PBEsol run on Hf6CNO in P312, #149, under uniaxial strain of -3% in the [1-100] direction finished: V/N = 15.0 Å3/atom
SevenNet-l3i5 (machine-learned potential) run on magnesium cadmium zinc oxide (MgCd4ZnO6) in Pm, #6 finished: enthalpy of formation = -1.28 eV/atom
r2SCAN run on Al3CuP2Se2 in P-4m2, #115, +1% isotropic strain within the (001) plane finished: strain along the (001) plane normal = -1.115 %
PBEsol run on SrSbAsO6 in P312, #149 (remark: doubtful) finished: directionally averaged hole effective mass (harmonic mean) = 4.157 m_0
SCAN run on Ca2PdAgP2 in P-6m2, on the lattice of Ca2PdCuP2 finished: theoretical electronic band gap = 0.00 eV
HSE06 run on beta-silicon nitride (remark: without LO-TO splitting) finished: highest-frequency Γ mode without LO–TO splitting = 1078 cm⁻¹ [experiment: highest zone-centre phonon = 1045 cm⁻¹ (beta, ceramic, 300 K, micro-Raman)]
MACE-MPA-0 (machine-learned potential) run on strontium gallium indium sulfide (SrGaInS4) in P4/nbm, #125 finished: bulk modulus B0 = 33 GPa
HSE06 run on scandium gallium aluminum nitride (ScGaAl2N4) in Cmmm, #65, +1% isotropic strain within the (100) plane finished: theoretical electronic band gap = 3.49 eV
HSE12s run on BeHgZnSe3 in Imm2 finished: theoretical electronic band gap = 1.75 eV
r2SCAN+D3(BJ)-ATM+SOC run on SnIr3Ti3Li3Si2 in Imm2, #44 finished: V/N = 13.8 Å3/atom
LDA run on SrLaAg2Bi2 intermetallic in P-3m1, #164 (remark: doubtful: it includes the strain energy of another functional's geometry) finished: enthalpy of formation = -0.60 eV/atom
PBEsol run on SnSe2 in I-42d finished: V/N = 30.2 Å3/atom [experiment: SnSe2 (P-3m1): volume = 25.64 Å³/atom (diffraction)]